## rutile FeF2
r2SCAN+U results
TN: 58 K
TMF: 76 K
Curie-Weiss temperature θCW: -73 K
spin wave (SW) bandwidth WSW: 11 meV
maximum magnon velocity v_max: 3.3 km/s
smallest spin wave velocity: 2.5 km/s
measured: Néel temperature 79 K, Curie-Weiss temperature -117 K (rutile, Curie-Weiss fit above about 100 K), highest magnon energy 9.79 meV (by inelastic neutron scattering)

## AgSO4 (Pnma)
DFT-r2SCAN results
TN: 139 K
TMF: 250 K
Curie-Weiss temperature θCW: -234 K
spin wave (SW) bandwidth WSW: 165 meV
maximum magnon velocity v_max: 86 km/s
smallest spin wave velocity: 29 km/s

## MgRhF6 (P312)
DFT-r2SCAN results
TN: 8.6 K
TMF: 28 K
Curie-Weiss temperature θCW: -26 K
spin wave (SW) bandwidth WSW: 15 meV
maximum magnon velocity v_max: 9.6 km/s
smallest spin wave velocity: 1.7 km/s

## NaFeCl4 (#19)
r2SCAN+U+rVV10 results
TN: 12 K
TMF: 17 K
Curie-Weiss temperature θCW: -11 K
spin wave (SW) bandwidth WSW: 2.2 meV
maximum magnon velocity v_max: 0.79 km/s
smallest spin wave velocity: 0.51 km/s